B2 LaAg | GGA-PBE | isotropic shear modulus: 14.2 GPa | isotropic Young's modulus: 39.1 GPa | isotropic Poisson's ratio: 0.371 | elastic constant C11: 60.7 GPa | elastic constant C12: 45.6 GPa | elastic constant C13: 45.6 GPa [experiment: C11 60.3 GPa (270 K, elastic constant measurement), C12 43.2 GPa (270 K, elastic constant measurement)]
monoclinic tungsten tetrachloride (WCl4) (C2/m, monoclinic) | LAK (remark: in its own antiferromagnetic order) | magnetic moment: 0.00 μB/atom
Pb7O4(BO3)Br3 (C2/c) | GGA-PBE (remark: it relaxed far from the starting structure) | volume: 23.2 Å³/atom [experiment: volume 21.17 Å³/atom (293 K, diffraction)]
orthorhombic copper zinc silicon sulfide (Cu2ZnSiS4) (Pmn2_1, orthorhombic) | PBE0 | lattice constant a: 7.352 Å | lattice constant b: 6.475 Å | lattice constant c: 6.148 Å [experiment: a = 7.437, b = 6.4, c = 6.139 Å (single crystal, 296 K, single-crystal X-ray diffraction, on the paper's own axes)]
monoclinic KInSe2 (C2/c, monoclinic), on the r2SCAN+rVV10 structure | CAM-B3LYP | computed least direct gap: 5.04 eV [experiment: KInSe2 (C2/c): band gap 2.71 eV (film, UV/visible spectroscopy)]
monoclinic gadolinium calcium oxyborate (Ca4GdO(BO3)3) (Cm, monoclinic) | AM05 | spin moment of Gd: 6.77 μB
PbSiO3 (P2/c) | GGA-PBE | computed least direct gap: 3.22 eV
orthorhombic Fe3Al2Si4 (Cmcm, orthorhombic) | AM05 | magnetic moment: 0.00 μB/atom
monoclinic LiYbW2O8 (P2/c, monoclinic) | HSE | formation energy: -2.49 eV/atom
ilmenite NiTiO3 (R-3) | optB88-vdW (remark: in its own antiferromagnetic order) | magnetic moment: 0.00 μB/atom [experiment: saturation moment per atom 0.446 μB (in a saturating field, 1.5 K, pulsed-field magnetisation)]
Sm-211 (BaSm2CuO5) | BLYP | lattice constant a: 12.580 Å | lattice constant b: 5.861 Å | lattice constant c: 7.554 Å [experiment: a = 12.405, b = 5.744, c = 7.283 Å (diffraction, on the paper's own axes)]
TiOBr (Pmmn), on the r2SCAN+U+rVV10 structure | PBE0 | computed least direct gap: 3.11 eV [experiment: band gap 2.0 eV (single crystal, transmittance edge)]
monoclinic Ba3V4O13 (C2/c, monoclinic) | r²SCAN | static dielectric constant: 9.7 [experiment: static permittivity 9.6 (polycrystal, microwave dielectric measurement)]
B2 ScAl (Pm-3m) | r²SCAN+rVV10 | volume: 19.0 Å³/atom
portlandite (slaked lime) | B3LYP | isotropic shear modulus: 16.7 GPa | isotropic Young's modulus: 40.9 GPa | isotropic Poisson's ratio: 0.223 | elastic constant C11: 99.2 GPa | elastic constant C12: 29.4 GPa | elastic constant C13: 3.5 GPa [experiment: shear modulus 21.2 GPa (single crystal, Brillouin scattering), Young's modulus 51.4 GPa (single crystal, Brillouin scattering), Poisson's ratio 0.305, C11 102 GPa (portlandite, single crystal, Brillouin spectroscopy), C12 32 GPa (portlandite, single crystal, Brillouin spectroscopy), C13 8.4 GPa (single crystal, Brillouin scattering)]
orthorhombic barium zinc oxysulfide (BaZnOS) (Cmcm, orthorhombic) | r²SCAN0 | computed least direct gap: 4.80 eV
orthorhombic europium(III) fluoride | GGA-PBEsol | lattice constant a: 6.592 Å | lattice constant b: 6.995 Å | lattice constant c: 4.357 Å [experiment: a = 6.616, b = 7.013, c = 4.392 Å (diffraction, on the paper's own axes)]
orthorhombic calcium gallate (CaGa2O4) (Pna2_1, orthorhombic), on the r2SCAN+rVV10 structure | r²SCAN | electronic permittivity: 3.31
scheelite-type barium tungstate (I4_1/a, tetragonal) | PBE+D3 (remark: the highest of several in any direction) | LO phonon at Γ: 876 cm⁻¹
tetragonal EuPd2Si2 (I4/mmm, tetragonal) | rVV10 | lattice constant a: 4.277 Å | lattice constant c: 9.997 Å [experiment: a = 4.24, c = 9.863 Å (300 K, powder X-ray diffraction)]
triclinic K2Au2SnS4 (P-1, triclinic) | HSE | computed band gap: 2.84 eV [experiment: band gap 2.78 eV]
Heusler Co2MnSi (Fm-3m, cubic) | LDA | spin moment of Co: 1.07 μB | spin moment of Mn: 2.77 μB [experiment: ordered moment 0.75 μB (Heusler, for Co), ordered moment 3.6 μB (L21, for Mn)]
tetragonal RuIn3 (P4_2/mnm, tetragonal), on the r2SCAN structure | HSE06 with spin-orbit coupling | computed least direct gap: 1.08 eV
tetragonal Sr2ZnSn2OS6 (P-42_1m, tetragonal) | vdW-DF-cx | lattice constant a: 9.635 Å | lattice constant c: 6.294 Å [experiment: a = 9.664, c = 6.33 Å (tetragonal)]
orthorhombic potassium metavanadate (KVO3) (Pbcm, orthorhombic) | r²SCAN+D3 (remark: of the electrons alone, at long wavelengths) | refractive index: 1.79 | birefringence: 0.124 [experiment: refractive index 1.72 (at 589 nm, least principal value), size of the birefringence 0.142]
aragonite-type lead carbonate | vdW-DF-cx | volume: 13.3 Å³/atom [experiment: volume 13.50 Å³/atom (diffraction)]
rutile MnF2 (P42/mnm) | r²SCAN+U | elastic constant C33: 168 GPa | elastic constant C44: 29.0 GPa | elastic constant C66: 72.3 GPa [experiment: C33 165.3 GPa (295 K, average of earlier room-temperature measurements), C44 30 GPa (rutile, single crystal, ultrasonic light diffraction), C66 69.7 GPa (295 K, average of earlier room-temperature measurements)]
monoclinic KEuPSe4 (P2_1/m, monoclinic) | r²SCAN+D3 | computed band gap: 0.06 eV [experiment: optical gap 1.88 eV (at an unstated temperature)]
AsI3 (R-3) | r²SCAN+D3 | computed band gap: 2.38 eV [experiment: band gap 2.54 eV (single crystal, linear extrapolation to 0 K)]
fluorite-type AuGa2 | r²SCAN+rVV10 | volume: 18.6 Å³/atom [experiment: volume 18.57 Å³/atom (diffraction)]
perovskite ETO (Pm-3m, cubic) | vdW-DF3-opt2 | volume: 11.8 Å³/atom [experiment: volume 11.91 Å³/atom (diffraction)]
orthorhombic Fe7C3 (Pnma, orthorhombic) | rev-vdW-DF2 | lattice constant a: 4.490 Å | lattice constant b: 6.810 Å | lattice constant c: 11.651 Å [experiment: a = 4.537, b = 6.892, c = 11.913 Å (diffraction, on the paper's own axes)]